Relaxed structures from a DFT study of Co on Ta's site in LiTaO3 (R3c)

They can include metastable forms and reference structures, such as a clean host or a free molecule. Learned potentials proposed many of the starting structures, and made any amorphous part.

A periodic cell (CoLi16O48Ta15, charge +4), relaxed in r2SCAN with forces of up to 0.31 eV/Å left:
80
Lattice="5.1374 -8.8982 0 -5.1374 -8.8982 0 -5.1374 -2.9661 -9.201" pbc="T T T"
Li -7.706 -16.215 -9.151
Li -5.107 -11.945 -9.152
Li -2.594 -16.308 -9.145
Ta -2.638 -10.366 -8.583
Ta -5.143 -14.852 -8.496
Ta -7.676 -10.382 -8.488
Ta -5.139 -5.865 -8.461
O -4.551 -4.246 -7.573
O -4.265 -19.473 -7.548
O -4.091 -16.096 -7.491
O -6.781 -15.095 -7.516
O -1.614 -14.983 -7.476
O -4.573 -13.284 -7.517
O -1.602 -11.727 -7.477
O -4.214 -10.638 -7.526
O -7.053 -8.838 -7.515
O -4.107 -7.202 -7.497
O -6.797 -11.708 -7.411
O -1.895 -8.952 -7.44
Li -2.6 -4.506 -6.981
Li -5.081 -17.711 -6.869
Li -2.69 -13.382 -6.935
Li -5.13 -8.897 -6.832
Co -0.154 -11.608 -6.54
Ta -2.501 -16.318 -6.19
Ta -5.143 -11.87 -6.161
Ta -2.59 -7.425 -6.173
O -0.723 -10.314 -5.503
O -3.572 -17.595 -5.218
O -3.065 -14.703 -5.214
O -6.196 -13.159 -5.168
O -0.214 -12.869 -5.186
O -3.443 -12.133 -5.231
O -5.756 -10.326 -5.226
O -3.57 -8.735 -5.206
O -6.028 -7.632 -5.205
O -0.904 -7.631 -5.224
O -3.178 -5.859 -5.195
O 0.988 -12.229 -5.135
Li -5.098 -14.846 -4.742
Li -2.582 -10.41 -4.607
Li -2.49 -19.117 -4.476
Li -5.071 -6.054 -4.465
Ta -5.118 -8.92 -3.86
Ta 0.038 -8.797 -3.873
Ta -2.733 -13.361 -3.771
Ta -2.505 -4.601 -3.772
O -1.897 -11.826 -2.972
O 0.984 -10.246 -3.004
O -1.621 -9.137 -2.984
O -1.99 -2.925 -2.995
O -1.658 -18.036 -2.943
O -1.54 -14.62 -2.948
O 0.957 -13.6 -2.866
O -4.125 -10.237 -2.902
O -4.507 -7.374 -2.9
O 0.674 -7.343 -2.877
O -4.297 -13.527 -2.841
O -1.573 -5.861 -2.799
Li -2.502 -16.337 -2.38
Li 0.004 -11.887 -2.308
Li -2.626 -7.518 -2.282
Li -0.053 -2.892 -2.23
Ta -0.018 -14.841 -1.557
Ta -2.531 -10.382 -1.609
Ta 2.54 -10.422 -1.618
Ta -0.032 -5.933 -1.47
O -3.136 -8.819 -0.666
O -0.946 -1.726 -0.659
O -1.022 -16.194 -0.619
O -0.665 -13.327 -0.587
O 1.552 -11.719 -0.632
O -3.57 -11.644 -0.579
O -0.905 -10.608 -0.632
O 1.919 -8.869 -0.628
O -3.51 -6.157 -0.557
O 1.674 -6.074 -0.567
O -0.649 -4.409 -0.555
O -0.944 -7.291 -0.508
Li -5.087 -8.926 -0.164

A periodic cell (CoLi16O48Ta15, charge +2, atomic moments summing to 3.6 μB), relaxed in r2SCAN with forces of up to 0.14 eV/Å left:
80
Lattice="5.1374 -8.8982 0 -5.1374 -8.8982 0 -5.1374 -2.9661 -9.201" pbc="T T T"
Li -2.572 -16.301 -9.167
Li -5.118 -11.884 -9.162
Li -2.547 -7.392 -9.152
Li 0.012 -11.861 -9.141
Ta -5.138 -14.829 -8.494
Ta -7.731 -10.387 -8.477
Ta -2.533 -10.41 -8.467
Ta -5.124 -5.88 -8.456
O -4.251 -19.515 -7.505
O -4.115 -16.123 -7.509
O -6.772 -15.057 -7.521
O -1.629 -15.009 -7.504
O -4.519 -13.287 -7.522
O -6.737 -11.695 -7.489
O -1.496 -11.726 -7.477
O -4.19 -10.597 -7.51
O -1.903 -8.876 -7.502
O -7.065 -8.844 -7.52
O -4.123 -7.219 -7.502
O -4.53 -4.315 -7.464
Li -5.112 -17.782 -6.914
Li -2.609 -13.342 -6.934
Li -5.124 -8.891 -6.86
Li -2.578 -4.486 -6.9
Co 0.002 -11.803 -6.321
Ta -2.535 -16.326 -6.208
Ta -5.141 -11.838 -6.2
Ta -2.57 -7.438 -6.194
O -0.61 -10.494 -5.375
O -0.827 -13.083 -5.262
O -3.687 -3.107 -5.294
O -3.591 -17.633 -5.233
O -3.114 -14.727 -5.242
O -6.192 -13.152 -5.221
O -3.492 -12.088 -5.22
O -5.774 -10.322 -5.221
O -3.57 -8.737 -5.22
O -0.904 -7.678 -5.225
O -6.053 -7.627 -5.216
O -3.166 -5.872 -5.227
Li -5.115 -14.835 -4.669
Li -2.607 -10.399 -4.568
Li -5.071 -5.967 -4.581
Li 2.576 -10.325 -4.528
Ta -5.133 -8.898 -3.87
Ta -2.646 -13.335 -3.846
Ta 0.055 -8.813 -3.839
Ta -2.506 -4.537 -3.841
O -1.552 -14.633 -2.952
O 0.917 -13.528 -2.983
O -1.898 -11.802 -2.964
O -1.62 -9.127 -2.976
O -1.948 -2.918 -2.963
O -1.645 -18.001 -2.918
O -4.234 -13.54 -2.88
O -4.124 -10.219 -2.913
O 1.004 -10.22 -2.949
O -4.482 -7.353 -2.929
O 0.684 -7.342 -2.884
O -1.554 -5.804 -2.87
Li -2.514 -16.306 -2.261
Li 0.01 -11.854 -2.286
Li -2.581 -7.465 -2.267
Li -0.02 -2.928 -2.249
Ta -0.004 -14.823 -1.597
Ta -2.55 -10.382 -1.593
Ta 2.576 -10.397 -1.589
Ta 0.015 -5.922 -1.476
O -1.001 -16.139 -0.632
O -0.633 -13.289 -0.637
O -3.556 -11.668 -0.584
O 1.574 -11.702 -0.627
O -0.911 -10.581 -0.63
O 1.956 -8.86 -0.596
O -3.176 -8.831 -0.644
O -0.983 -7.257 -0.572
O -3.506 -6.134 -0.599
O 1.666 -6.128 -0.568
O -0.633 -4.385 -0.577
O -0.914 -1.697 -0.627

A periodic cell (CoLi16O48Ta15, charge +2), relaxed in r2SCAN with forces of up to 0.18 eV/Å left:
80
Lattice="5.1374 -8.8982 0 -5.1374 -8.8982 0 -5.1374 -2.9661 -9.201" pbc="T T T"
Li -7.697 -16.296 -9.179
Li -2.565 -16.308 -9.18
Li -5.123 -11.862 -9.177
Li 0.01 -11.859 -9.06
Ta -5.132 -14.826 -8.497
Ta -7.754 -10.387 -8.457
Ta -2.526 -10.43 -8.451
Ta -5.125 -5.878 -8.459
O -4.124 -16.133 -7.519
O -6.773 -15.036 -7.53
O -1.637 -15.019 -7.513
O -4.494 -13.291 -7.53
O -6.713 -11.707 -7.506
O -4.199 -10.598 -7.52
O -1.904 -8.859 -7.509
O -7.068 -8.844 -7.524
O -4.12 -7.23 -7.523
O -4.206 -19.561 -7.427
O -1.494 -11.67 -7.439
O -4.549 -4.353 -7.437
Li -2.547 -13.322 -6.896
Li -5.126 -8.893 -6.881
Li 0.027 -8.929 -6.881
Li -2.593 -4.441 -6.894
Ta -2.543 -16.316 -6.208
Co 0.017 -11.871 -6.162
Ta -5.135 -11.849 -6.21
Ta -2.564 -7.432 -6.218
O -0.601 -10.469 -5.286
O -3.19 -5.856 -5.251
O -3.626 -3.153 -5.252
O -3.579 -17.627 -5.238
O -3.155 -14.751 -5.234
O -6.166 -13.16 -5.223
O -0.903 -13.064 -5.245
O -3.48 -12.082 -5.228
O -5.759 -10.324 -5.234
O -3.569 -8.72 -5.226
O -0.914 -7.655 -5.231
O -6.054 -7.623 -5.221
Li -2.56 -19.237 -4.58
Li -5.124 -14.825 -4.642
Li -2.581 -10.396 -4.592
Li -5.093 -5.94 -4.591
Ta -2.611 -13.348 -3.883
Ta -5.131 -8.892 -3.874
Ta 0.032 -8.842 -3.889
Ta -2.531 -4.491 -3.88
O -1.545 -14.652 -2.956
O 0.916 -13.541 -2.962
O -1.902 -11.804 -2.957
O 1.009 -10.233 -2.973
O -1.629 -9.12 -2.971
O -1.935 -2.907 -2.968
O -1.647 -17.999 -2.929
O -4.205 -13.546 -2.895
O -4.121 -10.217 -2.925
O -4.479 -7.356 -2.926
O 0.655 -7.369 -2.9
O -1.563 -5.768 -2.896
Li -2.539 -16.307 -2.264
Li 0.007 -11.857 -2.305
Li -2.57 -7.435 -2.265
Li -0.002 -2.938 -2.262
Ta -0.009 -14.833 -1.588
Ta -2.555 -10.364 -1.595
Ta 2.587 -10.393 -1.594
Ta 0.011 -5.928 -1.498
O -1.002 -16.15 -0.619
O -0.641 -13.291 -0.641
O -3.559 -11.661 -0.591
O 1.575 -11.705 -0.641
O -0.91 -10.576 -0.636
O 1.954 -8.862 -0.606
O -3.192 -8.828 -0.633
O -1.003 -7.245 -0.583
O -3.516 -6.14 -0.587
O 1.656 -6.14 -0.586
O -0.631 -4.38 -0.599
O -0.911 -1.682 -0.622

A periodic cell (CoLi16O48Ta15, charge +4), relaxed in r2SCAN with forces of up to 0.40 eV/Å left:
80
Lattice="5.1374 -8.8982 0 -5.1374 -8.8982 0 -5.1374 -2.9661 -9.201" pbc="T T T"
Li -2.629 -16.342 -9.119
Li -5.078 -11.935 -9.128
Li -2.582 -7.393 -9.099
Ta -5.161 -14.852 -8.51
Ta -7.648 -10.414 -8.532
Ta -2.567 -10.38 -8.503
Ta -5.183 -5.965 -8.533
O -4.37 -19.37 -7.652
O -1.612 -15 -7.453
O -4.591 -13.324 -7.457
O -1.541 -11.834 -7.529
O -4.202 -10.654 -7.493
O -7.11 -8.858 -7.501
O -1.929 -8.922 -7.461
O -4.122 -7.217 -7.492
O -4.507 -4.335 -7.477
O -4.127 -16.076 -7.426
O -6.741 -15.096 -7.43
O -6.807 -11.695 -7.414
Li -2.689 -13.408 -6.971
Li -5.148 -17.665 -6.904
Li -5.138 -8.913 -6.878
Li -2.538 -4.532 -6.862
Co 0.042 -11.766 -6.811
Ta -2.514 -16.332 -6.168
Ta -5.155 -11.844 -6.164
Ta -2.622 -7.467 -6.168
Li -5.145 -14.865 -5.58
O -0.549 -10.574 -5.254
O -3.571 -17.585 -5.16
O -3.11 -14.702 -5.221
O -6.224 -13.175 -5.202
O -3.489 -12.12 -5.184
O 1.442 -11.859 -5.232
O -5.814 -10.339 -5.194
O -3.581 -8.791 -5.191
O -0.922 -7.754 -5.223
O -6.028 -7.624 -5.191
O -3.2 -5.891 -5.189
O 0.021 -11.885 -4.972
Li -2.599 -10.435 -4.524
Li 2.573 -10.287 -4.471
Li -5.034 -6.1 -4.411
Ta -5.149 -8.938 -3.876
Ta 0.074 -8.75 -3.788
Ta -2.481 -4.6 -3.783
Ta -2.833 -13.385 -3.747
O -1.573 -14.602 -2.966
O 0.904 -13.588 -2.956
O -1.951 -11.846 -2.96
O -1.636 -18.047 -2.874
O -4.14 -10.214 -2.859
O 0.995 -10.213 -2.918
O -1.604 -9.145 -2.936
O -4.542 -7.397 -2.874
O -1.983 -2.965 -2.93
O 0.728 -7.333 -2.789
O -1.615 -5.875 -2.764
O -4.354 -13.476 -2.747
Li -2.459 -16.329 -2.289
Li -0.015 -11.882 -2.315
Li -2.644 -7.533 -2.311
Li -0.099 -2.857 -2.265
Ta -0.016 -14.798 -1.581
Ta -2.533 -10.419 -1.593
Ta 2.51 -10.428 -1.58
Ta -0.014 -5.96 -1.48
Li -5.148 -8.912 -0.785
O -1.069 -16.146 -0.67
O -0.928 -1.753 -0.657
O -0.691 -13.309 -0.595
O 1.553 -11.758 -0.597
O -0.903 -10.594 -0.608
O 1.936 -8.907 -0.554
O -3.177 -8.85 -0.64
O -3.532 -6.152 -0.568
O -3.557 -11.674 -0.544
O -0.957 -7.322 -0.518
O 1.622 -6.12 -0.509
O -0.697 -4.451 -0.503

A periodic cell (CoLi16O48Ta15, charge +4, atomic moments summing to 1.9 μB), relaxed in r2SCAN with forces of up to 0.42 eV/Å left:
80
Lattice="5.1374 -8.8982 0 -5.1374 -8.8982 0 -5.1374 -2.9661 -9.201" pbc="T T T"
Li -2.624 -16.333 -9.122
Li -5.067 -11.942 -9.132
Li -2.576 -7.389 -9.101
Ta -7.615 -10.405 -8.567
Ta -5.16 -14.849 -8.519
Ta -2.557 -10.395 -8.486
Ta -5.18 -5.948 -8.523
O -4.348 -19.383 -7.644
O -4.586 -13.321 -7.465
O -1.536 -11.813 -7.503
O -4.202 -10.649 -7.493
O -7.111 -8.858 -7.509
O -1.917 -8.921 -7.458
O -4.12 -7.209 -7.491
O -4.49 -4.311 -7.461
O -4.122 -16.073 -7.435
O -6.736 -15.096 -7.437
O -1.606 -14.996 -7.447
O -6.809 -11.69 -7.425
Li -2.68 -13.399 -6.972
Li -5.141 -17.639 -6.895
Li -5.136 -8.906 -6.871
Li -2.533 -4.533 -6.881
Co 0.069 -11.723 -6.777
Ta -2.518 -16.335 -6.171
Ta -5.162 -11.844 -6.169
Ta -2.619 -7.468 -6.171
Li -5.147 -14.86 -5.59
O 1.328 -11.88 -5.252
O -3.584 -17.601 -5.177
O -3.115 -14.711 -5.22
O -6.226 -13.178 -5.211
O -3.499 -12.127 -5.183
O -0.582 -10.64 -5.24
O -5.817 -10.34 -5.197
O -3.584 -8.788 -5.197
O -0.919 -7.744 -5.224
O -6.033 -7.629 -5.196
O -3.196 -5.897 -5.186
O -0.053 -11.92 -4.8
Li -2.617 -10.434 -4.523
Li 2.557 -10.315 -4.487
Li -5.035 -6.101 -4.416
Ta -5.155 -8.938 -3.876
Ta 0.073 -8.744 -3.792
Ta -2.473 -4.618 -3.787
Ta -2.833 -13.389 -3.75
O -1.573 -14.604 -2.967
O 0.917 -13.598 -2.953
O -1.97 -11.849 -2.952
O -1.995 -2.96 -2.955
O -1.639 -18.042 -2.874
O -4.142 -10.214 -2.864
O 0.996 -10.201 -2.918
O -1.606 -9.15 -2.949
O -4.545 -7.396 -2.881
O 0.732 -7.33 -2.793
O -1.603 -5.878 -2.76
O -4.355 -13.472 -2.75
Li -2.46 -16.328 -2.278
Li -0.015 -11.885 -2.343
Li -2.646 -7.535 -2.335
Li -0.103 -2.854 -2.269
Ta -0.009 -14.799 -1.581
Ta -2.535 -10.421 -1.596
Ta 2.509 -10.426 -1.587
Ta 0.012 -5.944 -1.479
Li -5.147 -8.915 -0.755
O -1.053 -16.145 -0.653
O -3.176 -8.84 -0.652
O -0.927 -1.762 -0.663
O -0.687 -13.306 -0.602
O 1.555 -11.756 -0.604
O -0.902 -10.59 -0.615
O 1.947 -8.905 -0.555
O -3.522 -6.146 -0.576
O -3.556 -11.665 -0.537
O -0.937 -7.33 -0.53
O 1.636 -6.121 -0.509
O -0.686 -4.451 -0.493

A periodic cell (CoLi16O48Ta15, charge +3, atomic moments summing to 4.6 μB), relaxed in r2SCAN with forces of up to 0.53 eV/Å left:
80
Lattice="5.1374 -8.8982 0 -5.1374 -8.8982 0 -5.1374 -2.9661 -9.201" pbc="T T T"
Li -2.708 -16.349 -9.136
Li -5.097 -11.926 -9.115
Li -2.532 -7.399 -9.111
Ta -5.24 -6.215 -8.663
Ta -5.16 -14.824 -8.475
Ta -7.697 -10.384 -8.464
Ta -2.529 -10.357 -8.44
O -4.236 -19.366 -7.531
O -4.123 -16.103 -7.485
O -6.796 -15.037 -7.503
O -1.653 -15.045 -7.544
O -4.53 -13.283 -7.502
O -6.726 -11.681 -7.451
O -4.174 -10.601 -7.472
O -7.056 -8.841 -7.511
O -1.914 -8.814 -7.504
O -4.154 -7.293 -7.519
O -1.424 -11.6 -7.389
O -4.501 -4.556 -7.388
Li -2.602 -13.356 -6.981
Li -5.139 -17.66 -6.886
Li -7.567 -13.364 -6.803
Li -5.135 -8.923 -6.796
O -0.14 -13.361 -6.303
Ta -2.538 -16.314 -6.177
Ta -5.118 -11.842 -6.169
Co 0.058 -11.431 -6.232
Ta -2.595 -7.414 -6.169
O 1.431 -11.827 -5.293
O -3.598 -17.584 -5.199
O -3.076 -14.689 -5.223
O -6.193 -13.145 -5.202
O -3.445 -12.118 -5.199
O -5.759 -10.327 -5.195
O -0.723 -10.312 -5.157
O -3.572 -8.722 -5.192
O -6.049 -7.63 -5.202
O -0.943 -7.622 -5.193
O -3.206 -5.82 -5.239
Li -5.144 -14.841 -4.844
Li -2.541 -19.18 -4.49
Li -2.622 -10.404 -4.532
Li -5.054 -6.074 -4.46
Ta -5.137 -8.904 -3.853
Ta -0.013 -8.875 -3.854
Ta -2.532 -4.53 -3.817
Ta -2.775 -13.348 -3.743
O -1.561 -14.613 -2.969
O 0.891 -13.538 -2.972
O -1.636 -18.022 -2.883
O -1.935 -11.83 -2.936
O -4.119 -10.219 -2.899
O 1.002 -10.175 -2.888
O -1.639 -9.099 -2.872
O -4.511 -7.347 -2.919
O 0.699 -7.339 -2.908
O -1.603 -5.829 -2.874
O -1.972 -2.917 -2.944
O -4.335 -13.499 -2.806
Li -5.214 -11.756 -2.363
Li -2.476 -16.325 -2.291
Li -0.014 -11.848 -2.296
Li -2.646 -7.457 -2.257
Ta -0.007 -14.804 -1.579
Ta -2.576 -10.386 -1.55
Ta 0.017 -6.103 -1.563
Ta 2.551 -10.396 -1.55
O -1.039 -16.124 -0.64
O -0.646 -13.292 -0.607
O -3.603 -11.71 -0.56
O 1.548 -11.712 -0.61
O -0.93 -10.59 -0.606
O -3.236 -8.885 -0.558
O -0.99 -7.35 -0.585
O -3.499 -6.165 -0.621
O 1.619 -6.133 -0.555
O -0.786 -4.54 -0.63
O -0.91 -1.748 -0.594
O 1.986 -8.879 -0.517
Li -0.037 -17.778 -0.103

A periodic cell (CoLi16O48Ta15, charge +3, atomic moments summing to 4.7 μB), relaxed in r2SCAN with forces of up to 0.45 eV/Å left:
80
Lattice="5.1374 -8.8982 0 -5.1374 -8.8982 0 -5.1374 -2.9661 -9.201" pbc="T T T"
Li -2.601 -16.336 -9.136
Li -5.114 -11.916 -9.148
Li -2.583 -7.409 -9.125
Ta -5.159 -14.855 -8.513
Ta -7.692 -10.388 -8.511
Ta -2.598 -10.369 -8.511
Ta -5.151 -5.981 -8.514
O -4.279 -19.343 -7.597
O -1.609 -15.002 -7.468
O -4.587 -13.325 -7.464
O -1.636 -11.786 -7.456
O -6.782 -11.685 -7.453
O -4.234 -10.621 -7.507
O -1.923 -8.914 -7.485
O -7.084 -8.836 -7.518
O -4.118 -7.273 -7.505
O -4.444 -4.439 -7.458
O -4.135 -16.084 -7.423
O -6.743 -15.094 -7.433
Li -2.694 -13.404 -6.966
Li -5.134 -17.705 -6.879
Li -5.148 -8.909 -6.885
Li -2.527 -4.519 -6.879
Co 0.03 -11.819 -6.833
Ta -2.51 -16.332 -6.173
Ta -5.16 -11.833 -6.179
Ta -2.618 -7.476 -6.167
Li -5.155 -14.863 -5.549
O -3.552 -17.577 -5.151
O -3.101 -14.694 -5.244
O -6.244 -13.158 -5.232
O -3.501 -12.109 -5.195
O 1.436 -11.919 -5.165
O -5.826 -10.336 -5.198
O -3.573 -8.803 -5.19
O -0.918 -7.77 -5.234
O -6.021 -7.621 -5.195
O -3.198 -5.916 -5.189
O -0.525 -10.537 -5.143
O 0.003 -11.863 -4.776
Li -2.557 -10.439 -4.535
Li 2.548 -10.328 -4.494
Li -5.032 -6.096 -4.407
Ta -5.15 -8.941 -3.88
Ta -2.816 -13.373 -3.767
Ta 0.06 -8.789 -3.798
Ta -2.508 -4.56 -3.809
O -1.575 -14.6 -2.976
O 0.902 -13.592 -2.958
O -1.97 -11.837 -2.963
O -1.627 -18.04 -2.86
O -4.149 -10.216 -2.858
O 1.008 -10.203 -2.891
O -1.612 -9.127 -2.913
O -4.542 -7.398 -2.882
O -1.963 -2.962 -2.91
O -4.349 -13.48 -2.784
O 0.717 -7.336 -2.816
O -1.609 -5.849 -2.813
Li -0.024 -11.881 -2.4
Li -2.486 -16.321 -2.282
Li -2.634 -7.495 -2.291
Li -0.078 -2.878 -2.23
Ta -0.008 -14.802 -1.579
Ta -2.541 -10.409 -1.588
Ta 2.523 -10.427 -1.567
Ta -0.04 -5.973 -1.498
Li -5.145 -8.906 -0.766
O -1.06 -16.152 -0.66
O -0.688 -13.312 -0.596
O 1.563 -11.753 -0.582
O -3.56 -11.701 -0.577
O -0.915 -10.598 -0.603
O -3.196 -8.851 -0.633
O 1.927 -8.899 -0.562
O -0.99 -7.316 -0.56
O -3.509 -6.131 -0.623
O -0.918 -1.733 -0.622
O 1.619 -6.125 -0.547
O -0.688 -4.446 -0.533

A periodic cell (CoLi38O114Ta37, charge -2), relaxed in r2SCAN:
190
Lattice="7.706 10.3812 4.6005 12.8434 -1.483 -4.6005 -5.1374 11.8642 -4.6005" pbc="T T T"
Li 7.706 10.383 -8.975
O 8.279 8.954 -7.456
O 6.184 10.6 -7.456
O 8.656 11.592 -7.456
Li 5.264 8.944 -6.83
Li 10.173 8.979 -6.828
Li 7.685 13.221 -6.832
Co 7.706 10.382 -6.269
Ta 10.276 5.93 -6.181
Ta 2.567 10.381 -6.181
Ta 10.277 14.832 -6.181
O 12.204 3.012 -5.232
O 9.272 4.597 -5.233
O 6.78 5.728 -5.238
O 11.929 5.72 -5.235
O 9.632 7.43 -5.201
O 4.496 7.457 -5.231
O 1.559 9.057 -5.234
O 6.689 9.13 -5.217
O 11.846 9.063 -5.23
O 9.3 10.127 -5.217
O -0.925 10.174 -5.232
O 4.187 10.192 -5.2
O 1.915 11.921 -5.235
O 7.131 11.889 -5.217
O 12.201 11.907 -5.238
O 4.14 13.512 -5.237
O 9.302 13.525 -5.2
O 6.78 14.625 -5.232
O 11.935 14.63 -5.234
O 9.635 16.37 -5.235
O 11.843 17.961 -5.231
Li 7.705 7.48 -4.654
Li 10.22 11.83 -4.652
Li 10.278 2.956 -4.565
Li 2.588 7.431 -4.563
Li 12.821 7.422 -4.564
Li 5.195 11.834 -4.649
Li -0.008 11.866 -4.565
Li 7.712 16.289 -4.564
Li 12.852 16.32 -4.565
Ta 5.248 8.915 -3.958
Ta 10.205 8.986 -3.958
Ta 7.665 13.244 -3.959
Ta 7.7 4.459 -3.888
Ta 12.874 4.45 -3.898
Ta -0.015 8.872 -3.898
Ta 2.58 13.347 -3.888
Ta 12.837 13.337 -3.888
Ta 10.259 17.823 -3.898
Ta 10.305 -0.031 -3.84
Ta -2.611 13.337 -3.84
Ta 15.425 17.839 -3.84
O 8.623 -0.206 -2.922
O 5.784 1.532 -2.925
O 10.917 1.548 -2.935
O 3.571 3.122 -2.923
O 8.704 3.132 -2.932
O 13.849 3.117 -2.925
O 6.057 4.244 -2.932
O 11.208 4.25 -2.936
O 3.218 5.965 -2.921
O 8.359 5.971 -2.917
O 13.493 5.982 -2.93
O 1.001 7.572 -2.929
O 6.158 7.559 -2.928
O 11.286 7.604 -2.933
O -1.657 8.696 -2.925
O 3.51 8.67 -2.935
O 8.629 8.69 -2.895
O 13.776 8.704 -2.92
O 0.645 10.416 -2.936
O 5.779 10.43 -2.895
O 16.061 10.432 -2.925
O 10.926 10.454 -2.93
O -1.55 12.019 -2.933
O 3.56 12.023 -2.916
O 8.711 12.028 -2.894
O 13.847 12.023 -2.931
O 0.928 13.143 -2.933
O 6.035 13.135 -2.93
O 16.333 13.143 -2.924
O 11.201 13.153 -2.917
O -1.922 14.883 -2.922
O 3.215 14.88 -2.933
O 8.322 14.873 -2.935
O 13.486 14.872 -2.934
O 1.002 16.472 -2.923
O 6.125 16.478 -2.919
O 11.266 16.481 -2.935
O 16.418 16.47 -2.921
O 3.486 17.593 -2.924
O 8.624 17.594 -2.93
O 13.752 17.58 -2.935
O 10.927 19.335 -2.926
Li 7.709 1.485 -2.273
Li 0.012 5.931 -2.264
Li 5.144 5.933 -2.273
Li 15.407 5.942 -2.264
Li 10.287 5.958 -2.298
Li 2.585 10.357 -2.298
Li 7.706 10.381 -2.303
Li 12.839 10.386 -2.273
Li 0.001 14.825 -2.273
Li 5.135 14.823 -2.273
Li 10.246 14.827 -2.297
Li 15.408 14.832 -2.274
Li 7.699 19.27 -2.264
Ta -0.003 2.956 -1.579
Ta 5.131 2.954 -1.574
Ta 10.284 2.981 -1.598
Ta 7.706 7.415 -1.594
Ta 12.792 7.426 -1.621
Ta 17.992 7.417 -1.578
Ta 2.605 7.455 -1.621
Ta 0.009 11.849 -1.598
Ta 5.139 11.865 -1.593
Ta 10.275 11.864 -1.593
Ta 15.427 11.864 -1.574
Ta 2.562 16.325 -1.574
Ta 7.724 16.262 -1.621
Ta 12.826 16.313 -1.598
Ta 5.131 20.771 -1.578
O 1.921 0.048 -0.614
O 4.134 1.646 -0.621
O 1.638 2.751 -0.604
O 6.788 2.765 -0.629
O 4.497 4.5 -0.625
O 9.627 4.501 -0.628
O 1.576 6.108 -0.633
O 6.706 6.086 -0.621
O 11.836 6.089 -0.625
O 4.227 7.212 -0.62
O 9.352 7.208 -0.621
O 14.475 7.21 -0.634
O 7.061 8.943 -0.616
O 17.35 8.942 -0.604
O 1.926 8.954 -0.626
O 12.193 8.954 -0.621
O 4.136 10.544 -0.62
O 9.278 10.542 -0.614
O 14.407 10.544 -0.624
O 19.55 10.539 -0.613
O 1.654 11.661 -0.628
O 6.783 11.662 -0.615
O 11.928 11.663 -0.622
O 17.059 11.656 -0.622
O 4.488 13.398 -0.622
O 9.633 13.395 -0.621
O 14.764 13.395 -0.63
O 1.57 14.986 -0.629
O 6.702 14.981 -0.619
O 11.841 14.985 -0.627
O 4.218 16.104 -0.625
O 9.36 16.104 -0.626
O 1.928 17.845 -0.623
O 7.071 17.83 -0.634
O 4.134 19.453 -0.603
O 1.65 20.56 -0.614
Li 7.707 4.447 0.035
Li 2.576 4.452 0.026
Li 5.139 8.903 0.029
Li 10.271 8.896 0.029
Li 15.406 8.902 0.026
Li 2.568 13.348 0.034
Li 7.711 13.344 0.029
Li 12.846 13.348 0.034
Li 5.138 17.788 0.026
Ta 5.142 5.936 0.714
Ta 10.271 5.934 0.712
Ta 2.572 10.384 0.712
Ta 7.706 10.381 0.714
Ta 12.838 10.383 0.714
Ta 5.138 14.825 0.714
Ta 10.275 14.827 0.712
O 3.494 5.736 1.669
O 5.79 7.465 1.68
O 10.911 7.467 1.676
O 3.578 9.065 1.678
O 8.704 9.055 1.68
O 13.836 9.058 1.67
O 6.058 10.182 1.679
O 11.191 10.182 1.68
O 8.357 11.911 1.678
O 6.138 13.5 1.681
O 8.629 14.616 1.677
O 5.788 16.354 1.669
Li 7.707 7.41 2.356
Li 5.134 11.865 2.356
Li 10.277 11.867 2.356
